r²SCAN run on magnesium oxide [P6₃/mmc] finished: volume = 9.3 Å³/atom [experimental value: MgO (Fm-3m): volume = 9.33 Å³/atom (298 K, diffraction)]
r²SCAN+U+rVV10 run on rubidium manganese bromide [P6₃cm] finished: vibrational free energy (50 K) = 16 meV/atom, vibrational free energy (100 K) = 7 meV/atom, vibrational free energy (200 K) = -26 meV/atom, vibrational free energy (298 K) = -70 meV/atom, vibrational free energy (600 K) = -251 meV/atom, vibrational free energy (1000 K) = -551 meV/atom
r²SCAN+SOC run on Cu4TiSe4 [I-42m], holes (remark: The undoped crystal's own electrons and holes change the coefficient by 10 μV/K or more up to 10¹⁸ per cm³ at 900 K, and the second set's often at heavier doping and lower temperature too. Those values hang on the gap, and on giving electrons and holes the same relaxation time. r2SCAN usually makes a gap too narrow. HSE06 gives these bands a gap of 2.05 eV) finished: Seebeck coefficient at 300 K (doping 1e+18 per cm³) = 669 μV/K, Seebeck coefficient at 300 K (doping 1e+19 per cm³) = 473 μV/K, Seebeck coefficient at 300 K (doping 1e+20 per cm³) = 289 μV/K, Seebeck coefficient at 300 K (doping 1e+21 per cm³) = 144 μV/K
r²SCAN+U+rVV10 run on V(BF₄)₂ [C2/m] finished: rms displacement along one axis at 0 K (V) = 0.051 Å, rms displacement along one axis at 0 K (B) = 0.059 Å, rms displacement along one axis at 0 K (F) = 0.068 Å
r²SCAN+rVV10 and r²SCAN run on BiGa2Se4 [P4/nnc] finished: strongest infrared line = 243 cm-1, strongest infrared line's intensity = 561 km/mol, total infrared intensity = 1742 km/mol, highest polar longitudinal frequency = 296 cm-1
HSE06+SOC run on K₂Pt(IO₃)₆ [R3̄], holes (remark: The holes are so heavy that they may hop rather than move in bands, which the calculation assumes) finished: highest power factor over relaxation time (300 K) = 4.3 ×10¹⁰ W/(m K² s), highest power factor over relaxation time (600 K) = 3.7 ×10¹⁰ W/(m K² s), highest power factor over relaxation time (900 K) = 3.3 ×10¹⁰ W/(m K² s)
r²SCAN+rVV10 run on antarcticite (CaCl₂·6H₂O) finished: formation energy = -1.34 eV/atom [experimental value: formation enthalpy = -2609 kJ/mol for CaCl2(H2O)6, or -1.288 eV/atom (298 K)]
r²SCAN run on Co₂GeS₄ [Fd3̄m] finished: rms displacement along one axis at 298 K (Co) = 0.080 Å, rms displacement along one axis at 298 K (Ge) = 0.086 Å, rms displacement along one axis at 298 K (S) = 0.089 Å